KLiS in P-6m2, hexagonal by BLYP => volume 24.4 Å³/atom
LT-GePtTi, +1.5% isotropic strain within the (110) plane by PBEsol => volume 17.6 Å³/atom
B4HfTa in P6/mmm, hexagonal by mBEEF => volume 9.3 Å³/atom
AuPSr2 in Fm-3m, cubic by PET-MAD-S 1.6 (machine-learned potential) => volume 26.4 Å³/atom
GaNbRu3Ti in Amm2, orthorhombic, uniaxial [001] strain of +3% by vdW-DF2 => volume 16.0 Å³/atom
zinc silicate (Zn2SiO4) in I-42m, tetragonal by PBEsol => volume 12.3 Å³/atom; vs observed: Zn2SiO4 (R-3): volume = 12.52 Å³/atom (diffraction)
InS2Sc in R-3m, rhombohedral, -0.5% isotropic strain within the (0001) plane by MACE-MPA-0+D3(BJ) (machine-learned potential) => volume 21.6 Å³/atom
N5Ta2W3 in P-6m2, hexagonal by r2SCAN => volume 10.4 Å³/atom
NiSiTa in F-43m, cubic by WC => volume 14.8 Å³/atom
GeMo4Si7 in Pmm2, orthorhombic by BEEF-vdW => volume 13.8 Å³/atom
GdOSi in C2/m, monoclinic, uniaxial [11-20] strain of -1% by r2SCAN => volume 17.7 Å³/atom
AsCeNi in P63/mmc, hexagonal by HSE06 => volume 19.8 Å³/atom
Al3PdRh2 in P4/mmm, tetragonal by optB88-vdW => volume 14.1 Å³/atom
AgAl3Ba2 in R-3m, rhombohedral by rev-vdW-DF2 => volume 26.1 Å³/atom
Mg3SSe2 in Immm, -2% biaxial strain in the (001) plane by r2SCAN => volume 18.9 Å³/atom
AlGaNa2Te4 in I-42m, tetragonal by r2SCAN+D3(BJ)-ATM => volume 28.5 Å³/atom